Simulation summary

[PBE+D3(BJ)] ZrPtS₄ (P2/m, monoclinic): volume = 19.7 Å3/atom
[HSE06@PBE] Al2O3 (R3m), -0.75% uniaxial strain along [11-20]: calculated energy gap = 5.79 eV [experiment: unstrained Al2O3 (phase not stated): band gap = 8.8 eV (approximate)]
[PET-OMat-S (machine-learned potential)] GeTi₃C₃Sn (P3m1, trigonal) (remark: doubtful: it includes the strain energy of another functional's geometry): formation enthalpy = -0.05 eV per atom
[LDA] orthorhombic barium metatitanate, ε_[100] = +4.5%, uniaxial: m_e* = 0.90 m₀ [experiment: BaTiO3 (P4mm): electron mass = 6.5 m_e (n-type)]
[Stillinger-Weber (force field)] wurtzite cadmium(II) telluride (remark: without LO-TO splitting): highest Γ-point phonon frequency = 204 cm⁻¹ [experiment: CdTe (F-43m): highest zone-centre phonon = 141 cm⁻¹ (Raman scattering)]
[SevenNet-l3i5 (machine-learned potential)] Pb2HfSnO6 (I4/m), +0.8% biaxial strain in the (100) plane: volume = 14.2 Å3/atom
[PBEsol] HgFeAl₄Se₈ (F-43m, cubic), biaxially strained by +0.75% in the (001) plane: net magnetization = 0.29 μB per atom
[LDA] stannic fluoride (I4/mmm, tetragonal), biaxially strained by +0.8% in the (001) plane: strain-induced change in total energy = 1.377 meV atom⁻¹, mean in-plane stress σ_∥ (positive = tensile) = 2.532 GPa
[PBEsol] Hf₂TaGeO₈ (Pmm2, orthorhombic): formation enthalpy = -2.83 eV per atom
[rev-vdW-DF2] ZnPbO₂ (P4mm, tetragonal): volume = 16.4 Å3/atom
[PBEsol] NbPSe (Immm, orthorhombic): cell parameter a = 3.429 angstrom, length of lattice vector b = 4.806 angstrom, cell parameter along the c axis = 12.40 angstrom, calculated density = 6.596 g/cm³, mean distance to the closest neighbouring atom = 2.507 angstrom, shortest P–neighbor distance in the first coordination shell = 2.265 angstrom [experiment: a = 3.462, b = 4.821, c = 12.33 Å (diffraction, on the paper's own axes)]
[PBE] Zr3PtS8 (R-3m): elastic stiffness coefficient c13 = 17.40 GPa, elastic stiffness coefficient c33 = 65.30 GPa, elastic stiffness coefficient c44 = 16.32 GPa, Poisson's ratio (Voigt–Reuss–Hill average) = 0.253, longitudinal sound velocity v_l (polycrystalline) = 3.923 km/s, S-wave velocity of the polycrystalline material = 2.256 km/s
[PBE] CoNiSi₄ (P4/mmm, tetragonal), biaxially strained by -1.2% in the (001) plane: calculated energy gap = 0.00 eV
[r2SCAN+D3(BJ)] HfTi₄S₃Se₇ (P3m1, trigonal), biaxially strained by +2.4% in the (0001) plane: cell parameter a = 3.630 angstrom, cell parameter along the c axis = 29.37 angstrom, calculated density = 5.047 g/cm³, mean distance to the closest neighbouring atom = 2.538 angstrom, shortest Ti–neighbor distance in the first coordination shell = 2.445 angstrom, maximum distance from Ti to its first-shell neighbors = 2.594 angstrom
[r2SCAN] wurtzite AlN (P63mc): G_VRH = 134.0 GPa, Hill Young's modulus E_H = 332.2 GPa, elastic stiffness coefficient c11 = 412.4 GPa, elastic stiffness coefficient c12 = 139.8 GPa, elastic stiffness coefficient c13 = 105.8 GPa [experiment: shear modulus = 137 GPa (ceramic, 298 K), Young's modulus = 350 GPa (typical value), C11 = 411 GPa (wurtzite, single crystal, Brillouin scattering), C12 = 149 GPa (wurtzite, 298 K), C13 = 99 GPa]
[WC+SOC] hexagonal WC (P-6m2), +2.4% shear strain between [1-100] and [11-20]: mean density of states in a window of roughly ±0.2 eV centred on E_F = 0.155 states/eV per atom, mean Fermi velocity ⟨v_F⟩ = 4.847 10⁵ m/s
[LDA] Cd4TeS3 (P-43m), +2.4% uniaxial strain along [111], other dimensions held: hole eff. mass (directional harmonic avg.) = 0.161 m₀, strain-induced change in total energy = 4.283 meV atom⁻¹, uniaxial stress σ (positive in tension) = 2.144 GPa
[PBE] antiperovskite Fe3GaN (Pm-3m), spins alternating (111) planes: calculated density = 7.661 g/cm³, mean distance to the closest neighbouring atom = 2.050 angstrom
[HSEsol] Ba2ZrTiO6 (Fm-3m), started as R3m: calculated energy gap = 3.79 eV [experiment: Ba2ZrTiO6 (alloy, Pm-3m): band gap = 3.3 eV (diffuse reflectance)]
[PBEsol] La2RuAlO6 (P4/mmm), at 5 GPa: net magnetization = 0.06 μB per atom
[PET-MAD-S 1.6 (machine-learned potential)] Ga2AlPSb2 (P3m1), +2.25% biaxial strain in the (0001) plane, other dimensions held: strain-induced change in total energy = 10.47 meV atom⁻¹, mean in-plane stress σ_∥ (positive = tensile) = 2.701 GPa
[PBE] BaMgCd₂O₄ (P4/mmm, tetragonal): formation enthalpy = -1.38 eV per atom
[PET-MAD-S 1.6 (machine-learned potential)] Hf2Ti3N5 (R-3m), +2% biaxial strain in the (0001) plane: volume = 10.7 Å3/atom
[PBEsol] TeSiO₄ (Cmmm, orthorhombic) (remark: doubtful: the gap is so narrow that the bands may be inverted): hole eff. mass (directional harmonic avg.) = 0.511 m₀